{"formula": "Au3 Mg1 Mn2", "sg": "P4/mmm, No. 123", "xc": "r2SCAN", "remark": "not the ground state", "average DOS within approximately ±0.2 eV of the Fermi level [states/eV per atom]": 0.394, "DOS spin polarization near E_F [%]": -29.72, "highest spin magnetic moment among all atomic sites [Bohr magnetons]": 4.295}
{"formula": "BaZnO2 (barium zinc oxide)", "sg": "Cmcm, No. 63", "xc": "PBEsol", "atomic volume [A^3/atom]": 15.2, "measured": "BaZnO2 (P3121): volume 16.84 Å³/atom (diffraction)"}
{"formula": "In3 La4 Ni1", "sg": "Pmm2, No. 25", "xc": "r2SCAN", "unit-cell parameter a [angstrom]": 4.617, "b-axis lattice constant [angstrom]": 4.731, "unit-cell parameter c [angstrom]": 11.12, "crystal density [g/cm³]": 6.555, "nearest-neighbor distance averaged over all atoms [angstrom]": 2.933}
{"formula": "Cu4 Mo1", "sg": "I4/m, No. 87", "case": "at the lattice parameters of MoNi4", "xc": "r2SCAN", "ρ × λ parallel to the c axis [10⁻¹⁶ Ω m²]": 10.15}